Mn5Ru (Amm2) | r2SCAN+rVV10 | cell volume per atom: 10.9 Å³/atom
C12H4F4Cl2O2 (P-1), external pressure of 2 GPa | rVV10 | cell volume per atom: 11.0 Å³/atom
TiPdNiAl (P-6m2) | DFT (PBEsol) | cell volume per atom: 14.3 Å³/atom
NaLuTe2 (P6_3/mmc) | PET-OMAD-S (machine-learned potential) | cell volume per atom: 30.5 Å³/atom
Cu2C3S3 (P-1) | DFT (PBEsol) | cell volume per atom: 14.4 Å³/atom
B19 MoIr (Pmma) | DFT (PBEsol) | cell volume per atom: 14.5 Å³/atom [experiment: volume 14.64 Å³/atom (diffraction)]
LuRu2GaC (Cmcm) | PET-OMat-S (machine-learned potential) | cell volume per atom: 15.0 Å³/atom
MgSc4Al5 (P4/mmm) | PET-MAD-S 1.6 (machine-learned potential) | cell volume per atom: 19.3 Å³/atom
Co3Ir3Al5Ge (Cmm2) | MACE-MPA-0 (machine-learned potential) | cell volume per atom: 12.7 Å³/atom
MnFe3Pd3Ni (Pmm2) | DFT (PBEsol) | cell volume per atom: 12.8 Å³/atom
ScTa2Ga4 (I4/mmm) | r2SCAN+rVV10 | cell volume per atom: 16.9 Å³/atom
HfVSn3S10 (P3m1) | rev-vdW-DF2 | cell volume per atom: 21.7 Å³/atom